Calculated properties

Calculations on V_O× (site 1 of 5) in Y₂HfSiO₇ (Cm) (supercell size: 33 atoms, reference: pure elements) with DFT (LDA) (remark: doubtful: it includes the strain energy of another functional's geometry) yield a defect formation enthalpy ΔHf of 7.51 eV.
Calculations on ordered Sn₀.₅Si₀.₅Se₂ (P2₁/c) with DFT-PBEsol yield a V/N of 23.1 A^3/atom.
With DFT (r2SCAN), we obtain for the (0001) surface of α-Ti (P63/mmc) (16.2 Å film) a DOS within ~0.2 eV of EF of 1.276 states/eV per atom.
Calculations on As_Ge (site 4 of 7) in ordered Ge₀.₇Si₀.₃ (Cm) (1 in every 21 substituted) with DFT-PBE yield a lattice parameter along the a axis of 7.003 Å, a unit-cell edge length b of 4.030 Å, a length of lattice vector c of 16.46 Å, an average distance from the dopant site to its 4 nearest neighbors of 2.508 Å and a relative change in volume per atom of 0.962 %.
Calculations on a sheet of SnGeS2 with revPBE yield an enthalpy of mixing from the two-dimensional end members GeS and SnS of the same structure type of 1.737 meV atom⁻¹.
Calculations on InAl3As4 (Cm) with DFT (r2SCAN) (remark: doubtful: it includes the strain energy of another functional's geometry) yield a formation energy of -0.55 eV atom⁻¹.
Calculations on ordered AlP₀.₈As₀.₂ (I4̄) with DFT-PBE yield a formation energy of -0.60 eV atom⁻¹.
Calculations on GdYBr6 (C2) with PBE+D3(BJ) yield a net spin moment of 0.88 μ_B/atom.
With DFT (r2SCAN), we obtain for a (001)-oriented surface of ordered Zr₀.₅Ti₀.₅O₂ (P2/c) (5.1 Å thick film) a surface energy per unit area of 1.15 J/m².
Calculations on a (101̄0)-oriented surface of 6H-zinc sulfide (P6₃mc) (7.8 Å thick film) with DFT-PBE yield an ionisation energy of 5.12 eV. In the lab, ZnS (phase not stated) shows an ionisation energy of 7.5 eV (photothreshold).
Calculations on a (112̄0)-oriented surface of PdAu (R3̄m) (8.6 Å thick film) with EAM (force field) yield a surface energy per unit area of 1.43 J/m².
Calculations on the (111) surface of Au3Li (Pm-3m) (4.6 Å film) with DFT-PBEsol yield a ⟨dNN⟩ of 2.792 Å, a film thickness (nucleus to nucleus) of 2.363 Å and a smallest interatomic separation of 2.785 Å.
With vdW-DF-cx, we obtain for V_B× (site 3 of 3) in GaB₅As₆ (Pmm2) (supercell size: 24 atoms, reference: pure elements) (remark: doubtful: it includes the strain energy of another functional's geometry) a defect formation enthalpy ΔHf of 2.04 eV.
With DFT-PBEsol, we obtain for CoCuGeSi (Pmc2₁) a DOS within ~0.2 eV of EF of 0.316 states/eV per atom.
With DFT (LDA), we obtain for a (110)-oriented surface of Sc₂BC₂ (I4/mmm) (4.7 Å thick film) an E_vac − EF of 3.40 eV.
Calculations on a neutral Ga-on-Sc antisite in ScCu2GaO4 (P-3m1) (32-atom cell, from the pure elements) with DFT (r2SCAN) yield a defect formation enthalpy ΔHf of 4.47 eV.
Calculations on Ga6AlInO12 (P1) with MACE-MPA-0 (machine-learned potential) yield a G_VRH of 52.93 GPa, an E_VRH of 140.9 GPa, an ω_max(Γ) of the simulation cell of 755.3 cm⁻¹, a Voigt-Reuss-Hill Poisson ratio ν_VRH of 0.331, an aggregate compressional wave velocity VP of 6.132 km/s and a polycrystalline shear wave velocity of 3.083 km/s.
Calculations on HfPtSi (Pnma) with DFT-PBEsol yield a lattice parameter along the a axis of 6.541 Å, a unit-cell edge length b of 3.873 Å, a length of lattice vector c of 7.504 Å, a density of 14.04 g/cc, a ⟨dNN⟩ of 2.554 Å and a smallest interatomic separation of 2.467 Å. As measured, it has a = 6.544, b = 3.88, c = 7.5 Å (X-ray diffraction, on the paper's own axes).
Calculations on In₂PN (P4̄m2) with hybrid DFT (HSE06) yield a calculated energy gap of 0.00 eV.
Calculations on the (11-20) surface of CdSiAs2 (R3m) (4.1 Å film) with PBE+D3(BJ) yield a surface energy per unit area of 0.39 J/m².
With r2SCAN+D3(BJ), we obtain for ZrMoS₄ (P6̄m2) a DOS within ~0.4 eV of EF of 0.153 states/eV per atom.
With DFT-PBEsol, we obtain for rock-salt indium phosphide a V/N of 20.3 A^3/atom. Experiment gives InP (F-43m) a volume of 25.03 Å³/atom (diffraction).
Calculations on Sn₂Ge₂TeSe₃ (Cm) with DFT-PBE yield an enthalpy of mixing ΔH_mix from the Pm end members SnGeTe₂ and SnGeSe₂ of -2.344 meV atom⁻¹ and an ω_max(Γ) of the simulation cell of 174.7 cm⁻¹.
With DFT-PBE, we obtain for TaNbSi4 (P2) a DOS within ~0.4 eV of EF of 0.310 states/eV per atom.